Calculated properties

TiW2 in Cmmm, orthorhombic was studied in PBE, where its cell parameter a equals 3.173 Å, its cell length b equals 13.47 Å, its c-axis length equals 4.522 Å, its density equals 14.28 g cm⁻³, its ⟨dNN⟩ equals 2.708 Å and its minimum first-shell coordination distance d_min of Ti equals 2.702 Å.
beta-silicon nitride in P63/m, hexagonal was studied in PBE, where its cell parameter a equals 7.664 Å, its c-axis length equals 2.926 Å, its density equals 3.130 g cm⁻³, its ⟨dNN⟩ equals 1.745 Å, its minimum first-shell coordination distance d_min of N equals 1.743 Å and its maximum first-shell N–neighbour separation r_max equals 1.749 Å. When it is measured, a = 7.595 Å (β) and the density is 3200 kg/m³ (β).
Fe3Co3Pt2 in Pmmm, orthorhombic (+1.5% strain applied along the [100] axis) was studied in PBEsol, where its cell parameter a equals 3.665 Å, its cell length b equals 3.622 Å, its c-axis length equals 7.303 Å, its density equals 12.58 g cm⁻³, its ⟨dNN⟩ equals 2.550 Å and its minimum first-shell coordination distance d_min of Pt equals 2.560 Å.
Cs6CoZnCl10 in I-42m, tetragonal (at 4.5 GPa) was studied in PBEsol, where its cell parameter a equals 8.501 Å, its c-axis length equals 13.62 Å, its density equals 4.305 g cm⁻³, its ⟨dNN⟩ equals 2.670 Å, its minimum first-shell coordination distance d_min of Cs equals 3.180 Å and its maximum first-shell Cs–neighbour separation r_max equals 3.469 Å.
Within r2SCAN, Si7Ge3Sn4 in Imm2, orthorhombic (+1% strain applied along the [010] axis) is found to have a cell parameter a of 4.076 Å, a cell length b of 4.152 Å, a c-axis length of 40.72 Å, a density of 4.286 g cm⁻³, a ⟨dNN⟩ of 2.478 Å and a minimum first-shell coordination distance d_min of Ge of 2.440 Å.
NbMoSe4 in Cm, monoclinic (-1.5% strain applied along the [100] axis) was studied in r²SCAN+D3(BJ), where its cell parameter a equals 12.61 Å, its cell length b equals 3.392 Å, its c-axis length equals 5.879 Å, its density equals 6.741 g cm⁻³, its ⟨dNN⟩ equals 2.544 Å and its minimum first-shell coordination distance d_min of Nb equals 2.565 Å.
Pd2Co7Sn3 in P3m1 was studied in PBEsol, where its cell parameter a equals 4.210 Å, its c-axis length equals 10.46 Å, its density equals 10.15 g cm⁻³ and its ⟨dNN⟩ equals 2.497 Å.
M'-type dysprosium tantalate was studied in PBEsol (remark: not the ground state), where its cell parameter a equals 5.112 Å, its cell length b equals 5.437 Å, its c-axis length equals 5.287 Å, its density equals 9.276 g cm⁻³, its ⟨dNN⟩ equals 1.976 Å and its β angle of the conventional unit cell equals 96.84 degrees. When it is measured, a = 5.129 Å (300 K, synchrotron powder XRD, on the paper's own axes).
Within r2SCAN, Ti2Si3C5 in R3m, rhombohedral (+1.6% strain applied along the [1-100] axis) is found to have a cell parameter a of 3.205 Å, a c-axis length of 39.26 Å, a density of 3.457 g cm⁻³, a ⟨dNN⟩ of 1.925 Å, a minimum first-shell coordination distance d_min of C of 1.859 Å and a maximum first-shell C–neighbour separation r_max of 2.091 Å.
Sc2PCl in Fmmm, orthorhombic (at 9 GPa) was studied in r2SCAN, where its cell parameter a equals 6.838 Å, its cell length b equals 7.425 Å, its c-axis length equals 11.34 Å, its density equals 3.607 g cm⁻³, its ⟨dNN⟩ equals 2.549 Å and its minimum first-shell coordination distance d_min of Cl equals 2.497 Å.
LaY5O9 in Cm, monoclinic ((001) plane strained biaxially by +1.6%) was studied in PBE, where its cell parameter a equals 14.35 Å, its cell length b equals 3.609 Å, its c-axis length equals 8.681 Å, its density equals 5.457 g cm⁻³, its ⟨dNN⟩ equals 2.283 Å and its minimum first-shell coordination distance d_min of La equals 2.328 Å.
Co3NiSi8 in I4/mmm, tetragonal (-0.75% strain applied along the [110] axis) was studied in PBE, where its cell parameter a equals 5.347 Å, its c-axis length equals 10.80 Å, its density equals 4.948 g cm⁻³, its ⟨dNN⟩ equals 2.317 Å, its minimum first-shell coordination distance d_min of Co equals 2.314 Å and its maximum first-shell Co–neighbour separation r_max equals 2.320 Å.
zinc silicate in I-42d, tetragonal (+3.6% strain applied along the [001] axis) was studied in PBEsol, where its cell parameter a equals 6.926 Å, its c-axis length equals 6.670 Å, its density equals 4.626 g cm⁻³, its ⟨dNN⟩ equals 1.740 Å, its minimum first-shell coordination distance d_min of O equals 1.651 Å and its maximum first-shell O–neighbour separation r_max equals 1.651 Å. Experiment gives unstrained Zn2SiO4 (I-42d) a = 7.007, c = 6.464 Å (diffraction structure refinement). Experiment gives unstrained Zn2SiO4 (willemite, R-3) a density of 3.9 g/cm³.
Within PBEsol, SnGe3 in P-3m1, trigonal ((0001) plane strained biaxially by +1.6%) is found to have a cell parameter a of 4.228 Å, a c-axis length of 13.60 Å, a density of 5.307 g cm⁻³, a ⟨dNN⟩ of 2.512 Å, a minimum first-shell coordination distance d_min of Ge of 2.463 Å and a maximum first-shell Ge–neighbour separation r_max of 2.615 Å.
silica in Ima2, orthorhombic (+0.75% strain applied along the [100] axis) was studied in PBEsol, where its cell parameter a equals 9.903 Å, its cell length b equals 8.590 Å, its c-axis length equals 5.141 Å, its density equals 1.825 g cm⁻³, its ⟨dNN⟩ equals 1.616 Å and its minimum first-shell coordination distance d_min of O equals 1.609 Å. In the lab, unstrained SiO2 (phase not stated) shows a density of 2.65 g/cm³ (crystalline).
KLaTi2O6 in Amm2, orthorhombic was studied in PBE, where its cell parameter a equals 7.857 Å, its cell length b equals 5.585 Å, its c-axis length equals 5.606 Å, its density equals 4.992 g cm⁻³, its ⟨dNN⟩ equals 2.063 Å and its minimum first-shell coordination distance d_min of La equals 2.601 Å.